Calculated properties

[r²SCAN] Pd5Pb2Ge [Pbam]: incompressibility = 100 GPa
[HSE06] rhombohedral SnGe3Te4 [R3m]: calculated E_gap = 0.22 eV
[RPBE] orthorhombic V2OsB2(001) slab [Pmmn] (remark: on (001), next to Os): RPBE energy barrier for dissociative chemisorption of N2(g) = 0.02 eV, dissociation barrier of adsorbed N2 (RPBE) = 0.88 eV, transition-state energy ETS for dissociative adsorption of N2 with the RPBE functional = 0.02 eV, RPBE dissociative adsorption energy of N2 (adjacent fragments) = -0.96 eV
[r²SCAN] rhombohedral Li3Ta6W2Ir8Al5Sn3 [R3m]: calculated minimum direct energy gap = 0.50 eV
[r²SCAN+rVV10] monoclinic RbKCuVSe4 [P2/c]: formation enthalpy = -1.01 eV atom⁻¹
[r²SCAN] orthorhombic SrY2Ge2Te(001) slab [Pmmn]: γ_surf = 0.23 J m-2
[r²SCAN] hexagonal tungsten(VI) oxide [P6mm]: atomic volume = 15.2 Å^3/atom; vs expt.: WO3 (P21/c): volume = 13.24 Å³/atom (diffraction)
[r²SCAN] orthorhombic LaRh2Al3 [Cmcm]: crystal density = 6.39 g cm⁻³, energy relative to the most stable decomposition products = 28 meV/atom, crystal binding energy relative to isolated atoms = 5.18 eV atom⁻¹, density of states at the Fermi energy = 0.45 per eV per atom
[r²SCAN+rVV10] orthorhombic GaAl3N4 [Pmn2_1]: atomic volume = 10.6 Å^3/atom
[HSEsol] Sr3PbO4 [R3m]: magnetic moment per atom = 0.00 μB per atom
[HSE06] monoclinic CsLaTh2O6 [C2/m]: calculated minimum direct energy gap = 4.33 eV, calculated E_gap with SO coupling = 4.14 eV, crystal density = 7.92 g cm⁻³, energy relative to the most stable decomposition products = 36 meV/atom
[G0W0 with spin-orbit coupling] rhombohedral As2Te2S [R-3m]: calculated E_gap = 0.74 eV
[r²SCAN+rVV10] rhombohedral LiMoIn26P26 [R3m]: magnetic moment per atom = 0.00 μB per atom
[r²SCAN] monoclinic YNi11Si [C2/m]: magnetic moment per atom = 0.39 μB per atom
[r²SCAN] rhombohedral TlBaBi2Nb3O12 [R32]: energy relative to the most stable decomposition products = 80 meV/atom
[learned potential, on a structure that it relaxed and DFT didn't] tetragonal SrNi2Ge2(103) slab [I4/mmm]: C adsorption energy from a machine-learned potential (geometry optimized with that potential, not DFT) = 2.84 eV, MLIP adsorption energy of CH3 at the MLIP-relaxed geometry, without DFT relaxation = 0.63 eV, E_ads(C) − E_ads(CH3) (ML potential energies and geometry, not DFT-relaxed) = 2.21 eV